orthorhombic V₆Cr₅Al in Immm, No. 71
functional: r2SCAN
a: 4.106 angstrom
b-axis length: 5.852 angstrom
c-axis length: 12.44 angstrom
calculated density: 6.585 g/cm^3
mean nearest-neighbor separation: 2.501 angstrom

In2Cu3SnSb3 in Cm, -3% uniaxial strain along [010]
functional: r2SCAN
a: 15.64 angstrom
b-axis length: 4.344 angstrom
c-axis length: 6.437 angstrom
calculated density: 7.453 g/cm^3
mean nearest-neighbor separation: 2.736 angstrom
maximum distance from Cu to its first-shell neighbors: 2.985 angstrom

AlGaN2 in P3m1, at 3 GPa
functional: r2SCAN
a: 3.131 angstrom
c-axis length: 5.071 angstrom
calculated density: 4.811 g/cm^3
mean nearest-neighbor separation: 1.896 angstrom
average distance from the Al site to its 4 nearest neighbors: 1.892 angstrom

SrCu2GeS4 in P3221
functional: HSE06
a: 6.152 angstrom
c-axis length: 15.28 angstrom
calculated density: 4.135 g/cm^3
mean nearest-neighbor separation: 2.349 angstrom
shortest bond length from Sr to its first coordination sphere: 3.118 angstrom
maximum distance from Sr to its first-shell neighbors: 3.890 angstrom
measured: SrCu2GeS4 (trigonal): density = 4 g/cm³ (experimental density)

hexagonal CsFeI₃ in P6₃/mmc, No. 194, ferromagnetic
functional: HSE06
a: 8.308 angstrom
c-axis length: 6.906 angstrom
calculated density: 4.581 g/cm^3
mean nearest-neighbor separation: 3.122 angstrom

orthorhombic Co₆Ga₅Ge in Cmmm, No. 65, ferromagnetic
functional: PBEsol
a: 4.038 angstrom
b-axis length: 12.13 angstrom
c-axis length: 5.717 angstrom
calculated density: 9.192 g/cm^3
mean nearest-neighbor separation: 2.452 angstrom

tetragonal Hf₂FeAl in P4/mmm, No. 123, parallel spins
functional: PBEsol
a: 3.175 angstrom
c-axis length: 6.640 angstrom
calculated density: 10.91 g/cm^3
mean nearest-neighbor separation: 2.746 angstrom

half-Heusler HfPtPb in F4̄3m, No. 216
functional: HSE06
a: 6.406 angstrom
calculated density: 14.68 g/cm^3
mean nearest-neighbor separation: 2.774 angstrom

Mg2V2O7 in C2/m
functional: PBEsol
a: 6.319 angstrom
b-axis length: 8.647 angstrom
c-axis length: 4.953 angstrom
calculated density: 3.294 g/cm^3
mean nearest-neighbor separation: 1.779 angstrom
lattice angle β of the conventional cell: 102.1 degrees
measured: Mg2V2O7 (triclinic, P-1): density = 3.26 g/cm³ (from X-ray cell)

trigonal TaWMo₂C₄ in P3m1, No. 156, under 4.5 GPa pressure
functional: r2SCAN
a: 2.931 angstrom
c-axis length: 11.33 angstrom
calculated density: 11.91 g/cm^3
mean nearest-neighbor separation: 2.190 angstrom
shortest bond length from W to its first coordination sphere: 2.175 angstrom
maximum distance from W to its first-shell neighbors: 2.208 angstrom

rhombohedral CS₁₄ in R3̄m, No. 166, under 6 GPa pressure
functional: r2SCAN+D3(BJ)
a: 9.850 angstrom
c-axis length: 10.73 angstrom
calculated density: 2.547 g/cm^3
mean nearest-neighbor separation: 1.943 angstrom
shortest bond length from C to its first coordination sphere: 1.549 angstrom
maximum distance from C to its first-shell neighbors: 1.549 angstrom
measured: CS14 (rhombohedral, R-3m) at ambient pressure: a = 10.668, c = 11.551 Å (single crystal, X-ray diffraction)

Ta8Co2AlGa in P422
functional: r2SCAN
a: 6.239 angstrom
c-axis length: 5.008 angstrom
calculated density: 14.16 g/cm^3
mean nearest-neighbor separation: 2.547 angstrom
shortest bond length from Ga to its first coordination sphere: 2.504 angstrom
maximum distance from Ga to its first-shell neighbors: 2.759 angstrom

tetragonal CrRh₄ in I4/m, No. 87
functional: r2SCAN
a: 5.994 angstrom
c-axis length: 3.811 angstrom
calculated density: 11.24 g/cm^3
mean nearest-neighbor separation: 2.672 angstrom
shortest bond length from Cr to its first coordination sphere: 2.672 angstrom
maximum distance from Cr to its first-shell neighbors: 2.689 angstrom

orthorhombic Rh₃Pt₄ in Immm, No. 71, under 2 GPa pressure
functional: r2SCAN
a: 2.742 angstrom
b-axis length: 3.868 angstrom
c-axis length: 19.21 angstrom
calculated density: 17.75 g/cm^3
mean nearest-neighbor separation: 2.726 angstrom
shortest bond length from Rh to its first coordination sphere: 2.719 angstrom

triclinic C₁₂H₈N₂Te₄ in P1̄, No. 2, under 2 GPa pressure
functional: r2SCAN+D3(BJ)
a: 3.366 angstrom
b-axis length: 8.801 angstrom
c-axis length: 10.69 angstrom
calculated density: 3.726 g/cm^3
mean nearest-neighbor separation: 1.346 angstrom
shortest bond length from Te to its first coordination sphere: 1.723 angstrom

trigonal BaCaAg₂As₂ in P3̄m1, No. 164, uniaxial [112̄0] strain of +0.75%
functional: HSE06
a: 4.559 angstrom
c-axis length: 8.318 angstrom
calculated density: 5.994 g/cm^3
mean nearest-neighbor separation: 2.860 angstrom
shortest bond length from As to its first coordination sphere: 2.638 angstrom
maximum distance from As to its first-shell neighbors: 2.647 angstrom

chalcopyrite ZnSnP₂, biaxially strained by +2% in the (110) plane
functional: HSE06
a: 5.692 angstrom
c-axis length: 11.57 angstrom
calculated density: 4.363 g/cm^3
mean nearest-neighbor separation: 2.440 angstrom
shortest bond length from P to its first coordination sphere: 2.412 angstrom
maximum distance from P to its first-shell neighbors: 2.542 angstrom
measured: unstrained ZnSnP2 (chalcopyrite, I-42d): a = 5.651, c = 11.302 Å (ordered, X-ray diffraction), density = 4.527 g/cm³ (X-ray)

Ti4N3 in I4/mmm, at 5 GPa
functional: r2SCAN
a: 4.188 angstrom
c-axis length: 8.453 angstrom
calculated density: 5.230 g/cm^3
mean nearest-neighbor separation: 2.054 angstrom
shortest bond length from N to its first coordination sphere: 1.997 angstrom
maximum distance from N to its first-shell neighbors: 2.113 angstrom

orthorhombic LaRuIrAsP in C222₁, No. 20
functional: r2SCAN
a: 5.712 angstrom
b-axis length: 11.50 angstrom
c-axis length: 5.704 angstrom
calculated density: 9.540 g/cm^3
mean nearest-neighbor separation: 2.523 angstrom

monoclinic HgInSb in C2/m, No. 12
functional: PBEsol
a: 6.504 angstrom
b-axis length: 5.981 angstrom
c-axis length: 8.147 angstrom
calculated density: 9.374 g/cm^3
mean nearest-neighbor separation: 2.996 angstrom
lattice angle β of the conventional cell: 102.2 degrees

Nb2MoWPt2Al10 in Fmm2, at 2.5 GPa
functional: r2SCAN
a: 7.378 angstrom
b-axis length: 7.523 angstrom
c-axis length: 17.34 angstrom
calculated density: 7.766 g/cm^3
mean nearest-neighbor separation: 2.642 angstrom
shortest bond length from W to its first coordination sphere: 2.648 angstrom

monoclinic CuNb₁₃O₃₃ in C2/m, No. 12, biaxially strained by +1.5% in the (100) plane
functional: HSE06
a: 22.27 angstrom
b-axis length: 3.853 angstrom
c-axis length: 15.67 angstrom
calculated density: 4.444 g/cm^3
mean nearest-neighbor separation: 1.856 angstrom
shortest bond length from Cu to its first coordination sphere: 1.815 angstrom
measured: CuNb13O33 (C2/m): a = 22.485, b = 3.818, c = 15.378 Å (single crystal, 294 K, single-crystal diffraction, on the paper's own axes)

tetragonal Ag₇Ni₂ in I4/mmm, No. 139, relaxed from I4/mmm
functional: r2SCAN
a: 2.857 angstrom
c-axis length: 34.62 angstrom
calculated density: 10.25 g/cm^3
mean nearest-neighbor separation: 2.718 angstrom
closest interatomic contact involving silver: 2.649 angstrom

MnSe2 in P-3m1, spins parallel
functional: rev-vdW-DF2
a: 3.481 angstrom
c-axis length: 5.686 angstrom
calculated density: 5.924 g/cm^3
mean nearest-neighbor separation: 2.459 angstrom

C4HN5 in P21/c, +1.5% uniaxial strain along [100]
functional: r2SCAN+D3(BJ)
a: 6.071 angstrom
b-axis length: 10.81 angstrom
c-axis length: 7.508 angstrom
calculated density: 1.609 g/cm^3
mean nearest-neighbor separation: 1.196 angstrom
shortest bond length from H to its first coordination sphere: 1.023 angstrom
measured: C4HN5 (P21/c): a = 6.016, b = 11.217, c = 7.562 Å (single crystal, 200 K, single-crystal X-ray diffraction, on the paper's own axes)

monoclinic TiMnTe₄ in C2/m, No. 12, biaxially strained by +0.8% in the (100) plane
functional: r2SCAN+rVV10
a: 14.31 angstrom
b-axis length: 3.884 angstrom
c-axis length: 6.662 angstrom
calculated density: 6.199 g/cm^3
mean nearest-neighbor separation: 2.740 angstrom
shortest bond length from Mn to its first coordination sphere: 2.729 angstrom

C6H6BIO2 in P-1
functional: HSE06+D3
a: 4.867 angstrom
b-axis length: 7.197 angstrom
c-axis length: 11.13 angstrom
calculated density: 2.127 g/cm^3
mean nearest-neighbor separation: 1.177 angstrom
shortest bond length from B to its first coordination sphere: 1.364 angstrom
measured: a = 4.913, b = 7.259, c = 11.19 Å (single crystal, 193 K, single-crystal X-ray diffraction, on the paper's own axes)

In3NAs2 in P3m1, at 3 GPa
functional: r2SCAN
a: 3.993 angstrom
c-axis length: 19.95 angstrom
calculated density: 6.129 g/cm^3
mean nearest-neighbor separation: 2.381 angstrom
shortest bond length from In to its first coordination sphere: 2.147 angstrom
maximum distance from In to its first-shell neighbors: 2.611 angstrom

monoclinic Cd₂HgS₃ in Cc, No. 9
functional: PBEsol
a: 7.165 angstrom
b-axis length: 12.41 angstrom
c-axis length: 7.171 angstrom
calculated density: 5.766 g/cm^3
mean nearest-neighbor separation: 2.529 angstrom
lattice angle β of the conventional cell: 109.5 degrees

triclinic C₁₀H₁₄MgN₄O₈ in P1̄, No. 2
functional: HSE06+D3
a: 5.252 angstrom
b-axis length: 7.293 angstrom
c-axis length: 9.515 angstrom
calculated density: 1.664 g/cm^3
mean nearest-neighbor separation: 1.140 angstrom
shortest bond length from N to its first coordination sphere: 1.313 angstrom

monoclinic C₆HF₂N₃O₆ in C2, No. 5, under 1.5 GPa pressure
functional: HSE06+D3
a: 9.365 angstrom
b-axis length: 7.802 angstrom
c-axis length: 5.720 angstrom
calculated density: 2.001 g/cm^3
mean nearest-neighbor separation: 1.250 angstrom
avg. 1NN shell distance (F site): 1.313 angstrom

orthorhombic B₅N₃PAs in Imm2, No. 44
functional: r2SCAN
a: 2.865 angstrom
b-axis length: 2.877 angstrom
c-axis length: 20.23 angstrom
calculated density: 4.022 g/cm^3
mean nearest-neighbor separation: 1.730 angstrom